Computed values

GGA-PBE run on trigonal Ag2GaAlO4 (P-3m1) finished: compression modulus = 145 GPa
GGA-PBEsol run on rhombohedral SnZnSe2 (R-3m) finished: compression modulus = 66 GPa
GGA-PBEsol run on orthorhombic GeZrO4 (Cmmm) finished: compression modulus = 218 GPa [observed: GeZrO4 (I41/a): bulk modulus 238 GPa (high-pressure angle-dispersive powder X-ray diffraction)]
MACE-MPA-0 (machine-learned potential) run on cubic niobium monoxide (NbO) (Pm-3m) finished: compression modulus = 246 GPa
PET-OMAD-S (machine-learned potential) run on hexagonal WNbAlN3 (P-62m) finished: compression modulus = 289 GPa
GGA-PBEsol run on hcp nickel finished: compression modulus = 226 GPa [observed: Ni (fcc, Fm-3m): bulk modulus 180 GPa (approximate value)]
SevenNet-0 (machine-learned potential) run on cubic Pd3Fe (Pm-3m), in the unit cell of Co3Fe finished: compression modulus = 325 GPa [observed: Pd3Fe (atomically ordered cubic (Cu3Au type), Pm-3m): bulk modulus 183 GPa (high-pressure powder neutron diffraction)]
MACE-MPA-0 (machine-learned potential) run on rhombohedral Na3H6PO7 (R3) finished: compression modulus = 43 GPa
PET-OMat-S (machine-learned potential) run on Cs2HfPCl (P-6m2) finished: compression modulus = 27 GPa
MACE-MPA-0 (machine-learned potential) run on Ba2SrTi3O9 (P3m1) finished: compression modulus = 112 GPa
PET-OMat-S (machine-learned potential) run on 2H-silicon carbide (P63mc) finished: compression modulus = 209 GPa [observed: SiC (cubic, F-43m): bulk modulus 225 GPa]
GGA-PBEsol run on tetragonal ScInN2 (P4/mmm) finished: compression modulus = 192 GPa
PET-OMat-S (machine-learned potential) run on orthorhombic Pd2GeSi (Pmn21) finished: compression modulus = 134 GPa
PET-OMat-S (machine-learned potential) run on orthorhombic Hg2BeTe3 (Imm2) finished: compression modulus = 39 GPa
PET-OMat-S (machine-learned potential) run on CoPdNi2Si8 (Cm) finished: compression modulus = 145 GPa
GGA-PBEsol run on B2 MgPd finished: compression modulus = 105 GPa
EAM (force field) run on CoNiAl2 (Fm-3m) finished: compression modulus = 117 GPa
PET-OMat-S (machine-learned potential) run on R8 Si (R-3) finished: compression modulus = 77 GPa [observed: bulk modulus 108 GPa (Si-XII (r8), pressure derivative fixed at 5, compression)]
SevenNet-l3i5 (machine-learned potential) run on Mg2CdZnSe4 (C2/m) finished: compression modulus = 65 GPa
SevenNet-0 (machine-learned potential) run on monoclinic Ag5NiSn2 (Pm) finished: compression modulus = 78 GPa
PBEsol+D3 run on cubic Ca3PbF8 (Pm-3m) finished: compression modulus = 92 GPa
GGA-PBEsol run on cubic Ba2YTaS6 (Fm-3m), at 4 gigapascals finished: compression modulus = 91 GPa
PET-OMAD-S (machine-learned potential) run on orthorhombic NbTiSi2 (Cmmm) finished: compression modulus = 147 GPa
PET-OMat-S (machine-learned potential) run on trigonal WVC2 (P3m1) finished: compression modulus = 216 GPa